crystal & symmetry & system & theory & remark & result & lab value \\
\hline
trigonal ClSc$_3$Si$_2$ & P$\bar{3}$m1, trigonal & - & DFT (PBEsol) & - & ΔH$_f$ -0.90 eV/atom & - \\
Hf7CN6 & R-3m & +1% biaxial strain in the (0001) plane & DFT (r2SCAN) & - & a-axis length 3.235 angstrom; lattice parameter c 54.49 angstrom; calculated density 13.57 g/cm³; mean distance to the closest neighbouring atom 2.265 angstrom; shortest Hf nearest-neighbour distance 2.261 angstrom; largest Hf–ligand distance in the first coordination shell 2.318 angstrom & - \\
orthorhombic InSe$_4$Ta & Cmmm, orthorhombic & - & DFT (PBEsol) & - & ΔH$_f$ -0.44 eV/atom & - \\
ε-FeSi & P213 & -1.6% uniaxial strain along [111] & SevenNet-0 (machine-learned potential) & - & atomic volume 10.9 A^3/atom & - \\
GeSi3 & R3m & -1.2% biaxial strain in the (0001) plane & Tersoff (force field) & without LO-TO splitting & ω$_{max}$(Γ) 533 cm-1 & Si0.75Ge0.25 (diamond-type random alloy, Fd-3m): highest zone-centre phonon 502 cm⁻¹ (film, 300 K, Raman scattering) \\
cubic AlMo$_6$Sn & Pm$\bar{3}$, cubic & - & DFT (PBE) & - & calculated density 9.326 g/cm³; mean distance to the closest neighbouring atom 2.548 angstrom; a-axis length 5.046 angstrom; mean distance between the tin site and the 12 closest atoms 2.836 angstrom & - \\
greenockite (cadmium sulfide) & - & - & PET-OMAD-S+D3(BJ) (machine-learned potential) & - & Hill shear modulus 15.01 GPa; isotropic Young's modulus in the Voigt–Reuss–Hill (VRH) scheme 41.81 GPa; elastic tensor component C$_{11}$ 85.61 GPa; elastic tensor component C$_{12}$ 58.35 GPa; elastic tensor component C$_{13}$ 49.10 GPa; elastic tensor component C$_{33}$ 97.99 GPa & shear modulus 15 GPa (hexagonal, polycrystal, 293 K), Young's modulus 45 GPa, C11 83.1 GPa (greenockite, single crystal, 298 K, constant electric field), C12 58.1 GPa (wurtzite, 300 K), C13 46.3 GPa (wurtzite), C33 94.4 GPa (greenockite, single crystal, 298 K) \\
monoclinic Cu2GeS3 & Cc & - & r2SCAN+rVV10 & - & m$_e$* 0.12 mₑ & - \\
tetragonal lead hafnate & I4/mcm, tetragonal & - & SevenNet-l3i5 (machine-learned potential) & - & atomic volume 14.2 A^3/atom & PbHfO3 (Pbam): volume 14.12 Å³/atom (diffraction) \\
trigonal AlCu$_2$GaO$_4$ & P$\bar{3}$m1, trigonal & (0001) in-plane biaxial strain of +2%, no out-of-plane cell relaxation & DFT-LDA & - & m$_e$* 0.52 mₑ & - \\
tetragonal HZO & P$\bar{4}$m2, tetragonal & - & CHGNet 0.3.0 (machine-learned potential) & - & atomic volume 11.5 A^3/atom & - \\
alpha-cristobalite SiO2 & P41212 & - & DFT (PBEsol) & - & relative total energy (P3221 phase taken as zero) -1.52 meV per atom & - \\
cubic O$_6$Pb$_2$RuZr & Fm$\bar{3}$m, cubic & - & RPBE & - & density of states within about 0.2 eV of the Fermi energy 0.290 states/eV per atom; electron spin polarization in an energy window around E$_F$ -98.39 %; largest single-site spin moment (m$_{max}$) 1.092 μB & - \\
rhombohedral zinc metastannate & R3c, rhombohedral & +1% (0001) biaxial strain & DFT (PBE) & - & m$_e$* 0.17 mₑ & - \\
ZrTi2CoSi4 & Pmm2 & - & PET-OMat-S (machine-learned potential) & without LO-TO splitting & ω$_{max}$(Γ) 393 cm-1 & - \\
trigonal AsGaInP & P3m1, trigonal & strained +3.6% in shear between [1$\bar{1}$00] and [11$\bar{2}$0] & PET-OMAD-S (machine-learned potential) & - & E$_{strained}$ − E$_{unstrained}$ 2.783 meV per atom; stress in shear 1.023 GPa & - \\
hexagonal GeSi & P6$_3$/mmc, hexagonal & - & GFN1-xTB (tight binding) & - & atomic volume 18.6 A^3/atom & - \\
tetragonal barium iron tantalate & P4/mmm, tetragonal & pressure: 12 GPa & PET-OMat-S (machine-learned potential) & - & atomic volume 12.9 A^3/atom & - \\
hexagonal MoSe$_2$Te$_2$W & P$\bar{6}$m2, hexagonal & -1.2% (0001) biaxial strain & rev-vdW-DF2 & - & lowest Γ-point phonon frequency excluding acoustic modes (imaginary reported as negative) 25.81 cm-1 & - \\
orthorhombic Mo$_2$Ta$_2$W & Fmmm, orthorhombic & - & SCAN & - & density of states within about 0.2 eV of the Fermi energy 0.525 states/eV per atom & - \\
TiSi & Cmmm & +3% biaxial strain in the (001) plane, other dimensions held & LAK & - & density of states within about 0.2 eV of the Fermi energy 0.557 states/eV per atom; E$_{strained}$ − E$_{unstrained}$ 23.11 meV per atom; direction-averaged in-plane stress σ$_{ip}$ (positive for tension) 8.020 GPa & - \\
rhombohedral O$_6$TiZn$_2$Zr & R$\bar{3}$, rhombohedral & R$\bar{3}$ chemical order, 100% hetero-pairs & DFT-LDA & doubtful: it includes the strain energy of another functional's geometry & E − E(R3 ordering) 5.974 meV per atom & - \\
BaCr7O12 & Im-3 & - & PBE+U & - & a-axis length 7.548 angstrom & - \\
rhombohedral HgPbS$_2$ & R3m, rhombohedral & - & r2SCAN+rVV10 & - & harmonic mean of the directional hole effective masses 0.831 mₑ & - \\
hexagonal GaMnS$_7$Sm$_3$ & P6$_3$, hexagonal & - & DFT (PBE) & - & atomic volume 21.7 A^3/atom & - \\
trigonal BaO$_3$Sr$_2$ & P$\bar{3}$m1, trigonal & P3m1 chemical order, 33% hetero-pairs & SevenNet-l3i5 (machine-learned potential) & - & atomic volume 19.0 A^3/atom & - \\
orthorhombic AuNiSn$_8$ & C222, orthorhombic & uniaxial strain ∥ [001]: +3% & DFT (PBE) & doubtful & E$_{strained}$ − E$_{unstrained}$ 5.901 meV per atom & - \\
tetragonal Cd$_4$MgSe$_2$Te$_3$ & I$\bar{4}$m2, tetragonal & uniaxial strain ∥ [110]: -0.75% & PET-OMAD-S (machine-learned potential) & - & atomic volume 31.2 A^3/atom & - \\
2H-tungsten disulfide & P6$_3$/mmc, hexagonal & - & DFT-LDA & - & atomic volume 16.9 A^3/atom & volume 17.68 Å³/atom (diffraction) \\
tetragonal Al$_2$BaMg$_3$Nb$_2$O$_{12}$ & I4mm, tetragonal & - & DFT (PBEsol) & - & ΔH$_f$ -2.67 eV/atom & - \\
cubic AuZn$_3$ & Pm$\bar{3}$m, cubic & - & LDA (VWN) & - & avg. Fermi velocity v$_F$ 12.03 10⁵ m/s & - \\
hexagonal Au$_5$Pt$_6$Zn & P$\bar{6}$m2, hexagonal & - & DFT (PBEsol) & - & ΔH$_f$ -0.04 eV/atom & - \\